Compound; Symmetry; Case; Functional; Volume per atom [Å^3/atom]; experiment
HfZr3C2N2; Cmmm; 1 + 1 superlattice; r²SCAN; 12; -
In4AsPSb2; P-42m; 1 + 1 superlattice; PET-MAD-S 1.6 (machine-learned potential); 31; -
Co1 Fe2 Ni1 Pt3 Rh1; Pm; superlattice with a 2 + 2 repeat; GGA-PBE; 14; -
VGeSi; F222; -; GGA-PBE; 14; -
Y2TaNbO8 (yttrium tantalum niobium oxide); P-4m2; superlattice with a 1 + 1 repeat; GGA-PBEsol; 14; -
rutile hafnium(IV) oxide; -; -; PET-OMat-S (machine-learned potential); 13; HfO2 (P21/c): volume = 11.53 Å³/atom (diffraction)
MgZnSn2O6 (magnesium zinc tin oxide); Pm; superlattice with a 1 + 1 repeat; GGA-PBEsol; 12; -
AgPt intermetallic; Pmmm; superlattice with a 3 + 3 repeat; PET-OMAD-S (machine-learned potential); 16; -